## HfZrAl4 (F-43m)
SCAN results
mean density of states in a window of roughly ±0.2 eV centred on E_F: 0.323 states/eV per atom

## RbKH2I4 (I422), I422 order with 33% unlike pairs
DFT (r2SCAN) results
average volume per atom: 36.5 A^3/atom

## FeIr2 (P-3m1), spins parallel
hybrid DFT (HSE06) results
net spin moment: 1.13 μB/atom

## ordered Mg0.5Zn0.5O (P3m1), uniaxially strained by +3% along [11-20]
DFT (PBEsol) results
theoretical smallest valence-to-conduction band gap at the same k-point: 1.624 eV
experiment: Mg0.5Zn0.5O (alloy, P63mc): band gap 4.5 eV (film)

## FeCoAl (I4mm)
PBEsol+DMFT results
long-time d-shell moment in the paramagnet (maximum over sites): 1.544 Bohr magnetons
instantaneous d-shell moment (maximum over sites): 2.173 Bohr magnetons

## ordered Mg0.4Hg0.6Te (I-4m2)
PET-MAD-S 1.6 (machine-learned potential) results
remark: without LO-TO splitting
highest Γ-point phonon frequency: 271 1/cm

## akimotoite (magnesium metasilicate) (R-3), uniaxially strained by -1.5% along [1-100]
hybrid DFT (HSE06) results
mean transverse normal strain: 0.368 %

## Ti3Ru5 (P4/mmm)
DFT (PBEsol) results
bulk elastic modulus: 247 GPa

## Co3Fe (P63/mmc)
AM05 results
mean density of states in a window of roughly ±0.2 eV centred on E_F: 1.078 states/eV per atom
spin polarization near the Fermi level: -62.55 %
largest atomic spin magnetic moment: 2.456 Bohr magnetons

## Xe (P63/mmc)
PET-OMat-S+D3(BJ) (machine-learned potential) results
ΔE vs. BCC: -5.72 meV per atom

## MgCoAu2B (P4/mmm)
hybrid DFT (HSE06) results
heat of formation: -0.04 eV atom⁻¹

## barium aluminum niobate (Fm-3m), (111) plane strained biaxially by +2%, remaining dimensions unchanged
DFT (r2SCAN) results
remark: doubtful: the result may have an error that comes from the set-up or the analysis
electron band mass: 1.16 m_e